Ca2N (11-20) surface (R-3m), t_film = 8.9 Å by DFT-LDA => electronic density of states near the Fermi level (within about 0.2 eV) 0.340 states/eV per atom
Ge2N2O (010) surface (Cmc2_1), t_film = 8.8 Å by DFT (PBEsol) => theoretical lowest direct bandgap 1.600 eV
NaLiIn2Te4 (I422) by DFT (PBEsol) => E_form -0.52 eV/atom
graphite (C) (P63/mmc), sheet, 4 layers by SCAN => vacuum work function 4.33 eV [lab value: C (graphene, P63/mmc): work function = 4.5 eV (monolayer, UPS)]
Ag2CuSn (Pmm2), Cu-site Au, Au doping level: 12.5% by DFT (PBEsol) => electronic density of states near the Fermi level (within about 0.4 eV) 0.262 states/eV per atom
orthorhombic OsB2 (Pmmn), Os-site Mn, 1 out of 8 by MACE-MPA-0 (machine-learned potential) => substitution energy E_sub -0.31 eV
MnFeTe2 (11-20) surface (P-3m1), t_film = 8.3 Å by DFT (PBE) => average nearest-neighbor distance 2.661 angstrom, vertical distance between the film's topmost and bottommost nuclei 7.118 angstrom, closest atom–atom distance 2.648 angstrom
BaAg2S2 (P-3m1) by DFT (PBEsol) => E_form -0.89 eV/atom
B1 LiCl (001) surface, t_film = 10.3 Å by PW91 (remark: doubtful: it includes the strain energy of another functional's geometry) => surface energy σ 0.12 J m-2
Hf2CN (C2/m) by DFT-LDA => V/N 11.6 Å^3/atom
orthorhombic CaCl2 (Pnnm), S substituting for Cl, 25% S by rSCAN => net spin magnetisation per cell 1 μB, maximum local spin moment 0.677 μB
Fe2Ni (P-3m1), (0001) surface, 4.9 Å film by DFT (PBE) => net magnetic moment μ 2.14 μB/atom
Hg3Zn3Te5Se (P31m) by DFT (PBEsol) => V/N 30.2 Å^3/atom
AlGa5Se6, neutral missing Ga atom (site 3 of 3) in a sheet, 36-atom cell, μi = μi(pure element) by DFT (PBE) => defect formation enthalpy ΔHf 2.47 eV
ZrSe2, 2D sheet by hybrid DFT (HSE06) => ionisation energy 6.17 eV
AuCuSn2 (010) surface (Pnnm), t_film = 10.8 Å by WC => vacuum work function 4.33 eV
stishovite (SiO2), (001) surface, t_film = 4.0 Å by DFT (PBEsol) => surface energy σ 3.19 J m-2 [lab value: SiO2 (phase not stated): mean surface energy = 0.3 J/m²]
rucklidgeite (PbBi2Te4) (R-3m), neutral Cu interstitial, 28-atom cell, from the pure elements by vdW-DF-C09 (remark: doubtful: it includes the strain energy of another functional's geometry) => defect formation enthalpy ΔHf 1.30 eV
gamma-MoC (P-6m2) by DFT (PBE) => electronic density of states near the Fermi level (within about 0.4 eV) 0.228 states/eV per atom
K5NaAu2O2 (I4/mmm) by DFT (PBE) (remark: doubtful: the cell and its end members may not have kept one structure) => ΔE_mix vs. Pm-3m K3AuO and Pm-3m Na3AuO 8.703 meV atom⁻¹
GaAlAs2 (P1), neutral missing Al atom (site 3 of 3), calculated in a cell of 24 atoms by DFT (PBE) (remark: doubtful) => net spin magnetisation per cell 0.164 μB, maximum local spin moment 0.036 μB
WTiO4 (100) surface (Pmma), t_film = 3.9 Å by WC => electronic density of states near the Fermi level (within about 0.2 eV) 0.196 states/eV per atom
Sn3Ge3Se3TeS2 (Amm2) by DFT (PBEsol) => V/N 24.1 Å^3/atom
FeNiTlTeS (C2221) by SCAN (remark: not the ground state) => net magnetic moment μ 0.67 μB/atom